Calculated properties

Task: estimate the GGA-PBE result for body-centered cubic Ag.
Answer: volumetric mass density 9.939 g/cm^3, mean NN distance 2.861 Å, unit cell dimension a 3.303 Å and minimum Ag–neighbor distance d_min 2.861 Å
Experiment gives Ag (cubic close-packed, Fm-3m) a density of 10.5 g/cm³.

Q: What does r²SCAN give for bcc Fe (Im-3m)?
A: The C12 is 159.4 GPa, the C44 is 98.17 GPa, the largest on-site spin moment is 2.710 μB, the νH is 0.341, the longitudinal sound velocity vl (polycrystalline) is 5.832 km/s and the polycrystalline transverse sound velocity is 2.863 km/s.
In the lab, it shows a C12 of 141 GPa (α, single crystal), a C44 of 116 GPa (α (ferrite), single crystal), an ordered moment of 2.2 μB (for Fe, polarized neutron diffraction), a Poisson's ratio of 0.29 (polycrystal, 295 K), a longitudinal speed of sound of 5.84 km/s and a transverse speed of sound of 3.24 km/s (polycrystal, 295 K).

Q: What does PET-MAD-S 1.6 (machine-learned potential) give for TeS2 (P43212)?
A: The lowest zone-center optical phonon frequency (negative if imaginary) is 21.76 cm⁻¹.

Task: estimate the GGA-PBEsol result for V2C (P-3m1).
Answer: density of states within about 0.2 eV of the Fermi energy 0.525 states/eV per atom and average Fermi velocity 1.978 10⁵ m/s

Task: estimate the r²SCAN result for CdZnTe2 (R3m).
Answer: calculated band-gap energy 1.45 eV

Task: estimate the GGA-PBEsol result for LaFeNi4 (P-6m2) ((11-20) biaxial strain, ε∥ = +2.4%, ε⊥ = 0).
Answer: density of states within about 0.2 eV of the Fermi energy 1.048 states/eV per atom, spin polarisation near the Fermi level -60.68 %, largest on-site spin moment 2.602 μB and average in-plane normal stress (+ tensile, − compressive) 7.444 GPa
When unstrained LaFeNi4 (alloy, P6/mmm) is measured, the ordered moment is 2.11 μB (for Fe, 20 K, neutron powder diffraction).

Q: What does PBE+D4 give for rock-salt InP?
A: The E_form is -0.04 eV per atom.
As measured, InP (sphalerite, F-43m) has a formation enthalpy of -22 kcal/mol (298 K).

Task: estimate the PET-MAD-S 1.6 (machine-learned potential) result for HfZrC2 (R-3m) (biaxially strained by +1% in the (0001) plane).
Answer: strain-induced change in total energy 3.631 meV/atom and average in-plane normal stress (+ tensile, − compressive) 4.486 GPa